DFT results

compound & space group & case & expt. & method & remark & result \\
\hline
indium gallium phosphide In2GaP3 & Cm & biaxially strained by -1.5% in the (001) plane & - & LDA & - & theoretical band gap 0.8 eV \\
ordered Sc0.5Ga0.5N & Imma & - & - & MACE-MPA-0 (machine-learned potential) & - & energy relative to the Fd-3m order 19.56 meV/atom \\
yttrium gallium oxide YGaO3 & R32 & with the lattice vectors of YAlO3 & - & r²SCAN & without LO-TO splitting & highest zone-center phonon 699 cm-1 \\
ordered CuIn0.5Al0.5O2 & P-3m1 & - & - & PBEsol & doubtful & hole mass (harmonic mean over directions) 3.175 m_e; elastic constant C13 111.3 GPa; elastic constant C33 449.8 GPa; Poisson's ratio (Hill average) 0.357; longitudinal speed of sound in a polycrystal 6.054 km/s \\
niobium tungsten telluride NbWTe4 & - & sheet & - & PET-OMAD-S (machine-learned potential) & without LO-TO splitting & highest zone-center phonon 263 cm-1 \\
sodium cobalt orthosilicate & C2/m & - & Na2CoSiO4 (phase not stated): ordered moment = 2.7 μB (for Co, 1.2 K) & PBEsol & - & largest spin moment on one atom 2.522 μB \\
aluminium nitride & - & - & band gap = 6.2 eV (2H, 300 K) & HSEsol & - & theoretical smallest direct gap 5.316 eV \\
ordered Ge0.8Sn0.2Se & R-3m & - & - & r²SCAN & doubtful: it includes the strain energy of another functional's geometry & formation energy -0.2 eV/atom \\
A15 Ti3Au & - & biaxially strained by +0.8% in the (001) plane & - & r²SCAN & without LO-TO splitting & highest zone-center phonon 315 cm-1 \\
ordered Sn0.5Ge0.5 & R3m & biaxially strained by +1.5% in the (0001) plane & - & PBEsol & - & lattice constant a 4.381 Å; lattice constant c 42.30 Å; density 5.422 g/cm³; mean distance to the nearest neighbour 2.640 Å; shortest distance from Sn to its first shell of neighbours 2.636 Å; longest distance from Sn to its first shell of neighbours 2.769 Å \\
CaMg2Bi2 intermetallic & P-3m1 & - & - & PBE & - & electron effective mass 0.03 m_e \\
In2Au2O3S3 & C2 & biaxially strained by +2% in the (100) plane & - & HSE06@PBE & - & theoretical smallest direct gap 1.415 eV \\
CoFePt2Ni4 & Pmmm & +1.6% biaxial strain in the (001) plane, other dimensions held & - & LDA & - & density of states within about 0.2 eV of the Fermi level 1.353 states/eV per atom; spin polarisation near the Fermi level -62.76 %; largest spin moment on one atom 2.776 μB; energy relative to the unstrained cell 9.443 meV/atom; mean in-plane stress, positive in tension 8.145 GPa \\
niobium titanium chromium nitride Nb2TiCrN4 & P2/m & - & - & PBEsol & doubtful: it includes the strain energy of another functional's geometry & formation energy -1.1 eV/atom \\
B3 beryllium selenide & - & - & - & LDA & - & volume 16 Å³/atom \\
LaScSb2O6 & R3m & - & - & PBE & - & theoretical band gap 3.4 eV \\
WZrSSe3 & P3m1 & on the lattice of WMoSSe3 & - & PBE+D3(BJ) & - & density of states within about 0.2 eV of the Fermi level 0.408 states/eV per atom \\
ordered CuIn0.5Ga0.5O2 & P-3m1 & biaxially strained by -2% in the (10-10) plane & - & PBE & - & electron effective mass 0.48 m_e \\
TiReSe4 & P-6m2 & at 1 GPa & - & PBE+D3(BJ) & - & lattice constant a 3.380 Å; lattice constant c 12.04 Å; density 7.665 g/cm³; mean distance to the nearest neighbour 2.529 Å; shortest distance from Re to its first shell of neighbours 2.519 Å; longest distance from Re to its first shell of neighbours 2.519 Å \\
TiSiC2 & P3m1 & - & - & PBE & - & hole mass (harmonic mean over directions) 0.689 m_e; shear modulus (Hill average) 82.13 GPa; Young's modulus (Hill average) 214.1 GPa; elastic constant C11 334.4 GPa; elastic constant C12 103.3 GPa \\
PbSiAs2 & R3m & -0.75% biaxial strain in the (0001) plane & - & PBE+D3(BJ) & - & strain normal to the (0001) plane -0.034 % \\
Pt & Fm-3m & - & volume = 15.08 Å³/atom (diffraction) & LAK & - & volume 16 Å³/atom \\
FeB-type hafnium monosilicide & - & - & - & SCAN & - & density of states within about 0.4 eV of the Fermi level 0.248 states/eV per atom \\
VPtSSe3 & P3m1 & - & - & PBE & - & density of states within about 0.2 eV of the Fermi level 0.463 states/eV per atom; spin polarisation near the Fermi level 75.54 %; largest spin moment on one atom 1.744 μB \\
Hf3NbFe8 intermetallic & P3m1 & - & - & WC & - & density of states within about 0.4 eV of the Fermi level 1.077 states/eV per atom; spin polarisation near the Fermi level -7.78 %; largest spin moment on one atom 1.708 μB \\
ordered Ta0.5Nb0.5WO4 & Pm & uniaxial [001] strain of +3%, laterally clamped & - & r²SCAN & doubtful & energy relative to the unstrained cell 12.98 meV/atom \\
strontium indium silicide SrIn2Si2 & I4/mmm & - & - & PBE+D3(BJ) & - & density of states within about 0.2 eV of the Fermi level 0.428 states/eV per atom \\
KCl & P63/mmc & - & KCl (rock-salt, Fm-3m): band gap = 8.5 eV (approximate) & HSE06@PBE & - & theoretical band gap 6.0 eV \\
NaCd intermetallic & Pmmn & under uniaxial strain of -1.2% in the [100] direction & - & PBEsol & - & lattice constant a 3.100 Å; lattice constant b 5.167 Å; lattice constant c 5.968 Å; density 4.704 g/cm³; mean distance to the nearest neighbour 3.100 Å; shortest distance from Na to its first shell of neighbours 3.100 Å \\
CsCu4As3 & P4/mmm & - & - & PET-OMat-S (machine-learned potential) & - & shear modulus (Hill average) 17.44 GPa; Young's modulus (Hill average) 45.25 GPa; elastic constant C11 72.07 GPa; elastic constant C12 17.54 GPa; elastic constant C13 28.18 GPa; elastic constant C33 46.35 GPa \\
ellisite (Tl3AsS3) & R3m & - & - & rSCAN & - & theoretical band gap 1.3 eV \\
zirconium tungsten nitride ZrWN2 & P-6 & biaxially strained by -2% in the (0001) plane & - & PBEsol & - & density of states within about 0.4 eV of the Fermi level 0.155 states/eV per atom; energy relative to the unstrained cell 18.41 meV/atom; mean in-plane stress, positive in tension -12.98 GPa \\